Calculated properties

Calculations on BaZnAsH (space group #156) with DFT-PBE yield a volume of 20.9 A^3/atom.
Calculations on Li3SCl (space group #26) with DFT (r2SCAN) yield a volume of 17.3 A^3/atom.
With r2SCAN+U, we obtain for NaCoFeO3 (space group Cc) a volume of 13.0 A^3/atom.
With DFT-PBE, we obtain for Eu2NF2 (space group P-3m1) a volume of 16.2 A^3/atom.
With r2SCAN+U, we obtain for cesium dimolybdate (space group #15) a volume of 22.0 A^3/atom. In experiments on Cs2Mo2O7 (P21/c), the volume is 19.39 Å³/atom (293 K, diffraction).
Calculations on NaHoO2 (space group #166) with DFT (r2SCAN) yield a volume of 13.5 A^3/atom.
With DFT (r2SCAN), we obtain for Mg3Hf2Nb2S8 (space group Cm) a volume of 17.6 A^3/atom.
Calculations on K2SiP2 (space group #72) with DFT (r2SCAN) yield a volume of 27.2 A^3/atom.